Formula & Symmetry & System & Method & Remark & Result & measured \\
\hline
orthorhombic SrSn$_3$Ti$_4$O$_{12}$ & #38 & - & DFT-PBEsol & doubtful & hole eff. mass (directional harmonic avg.) 0.744 m0 & - \\
trigonal Co$_2$Mg$_3$ & #164 & - & hybrid DFT (HSE06) & - & computed band-gap energy 0.00 eV & - \\
triclinic ordered In$_{0.5}$Ga$_{0.5}$BAs$_2$ & #1 & +1.5% biaxial strain in the (001) plane & evGW0@r2SCAN & - & computed band-gap energy 0.45 eV & - \\
C5FeO5 & C2/c & at 1.5 GPa & r2SCAN+D3(BJ) & - & V/N 13.6 Å^3/atom & C5FeO5 (C2/c) at ambient pressure: volume = 16.01 Å³/atom (diffraction) \\
cubic AuCu & #221 & -2.4% biaxial strain in the (001) plane & LDA (VWN) & - & density of states N(E) averaged over approximately E$_F$ ± 0.2 eV 0.308 states/eV per atom; mean Fermi speed 10.48 10⁵ m/s & - \\
triclinic ordered VS$_{1.5}$Te$_{0.25}$Se$_{0.25}$ & #1 & - & rev-vdW-DF2 & - & magnetic moment per atom 0.24 μ_B/atom & - \\
cubic Mn$_2$OsSi & #216 & - & OFR2 & - & E$_f$ -0.33 eV/atom & - \\
tetragonal Ba$_3$Lu$_2$O$_6$ & #139 & - & LAK & doubtful: the cell isn't fully relaxed & V/N 18.6 Å^3/atom & - \\
Ta2WMo6 & C2/m & - & r2SCAN+SOC & - & density of states N(E) averaged over approximately E$_F$ ± 0.2 eV 0.455 states/eV per atom & - \\
tetragonal MgFePd$_6$ & #123 & +2% biaxial strain in the (001) plane & DFT (LDA) & - & density of states N(E) averaged over approximately E$_F$ ± 0.2 eV 0.904 states/eV per atom; spin polarization near the Fermi level -6.80 %; largest atomic spin magnetic moment 3.067 Bohr magnetons; magnetocrystalline anisotropy energy E$_{MCA}$ (positive favors an easy axis) -0.019 meV per atom; K$_u$ -0.204 MJ/m³; orbital magnetic moment of the most magnetic element 0.083 Bohr magnetons & - \\
trigonal Sc$_3$As$_2$Se & #164 & - & LDA+SOC & - & density of states N(E) averaged over approximately E$_F$ ± 0.2 eV 0.301 states/eV per atom & - \\
cubic perovskite SrVO$_3$ & - & +6.75% shear strain between [110] and [001] & revTPSS & - & density of states N(E) averaged over approximately E$_F$ ± 0.2 eV 0.332 states/eV per atom & - \\
CdSnO2 & Pmn21 & - & PBEsol+D3 & doubtful: it includes the strain energy of another functional's geometry & E$_f$ -1.09 eV/atom & - \\
monoclinic Ag$_2$HgZrS$_2$Te$_2$ & #5 & - & hybrid DFT (HSE06) & - & computed band-gap energy 1.11 eV & - \\
RbK3I4 & Cmmm & on the lattice of RbTl3I4 & DFT (r2SCAN) & - & B$_0$ 13 GPa & - \\
tetragonal Fe$_3$GaCd$_2$ & #123 & on the lattice of Fe3GaAl2 & DFT-PBEsol & - & largest atomic spin magnetic moment 1.908 Bohr magnetons; orbital magnetic moment of the most magnetic element 0.052 Bohr magnetons & - \\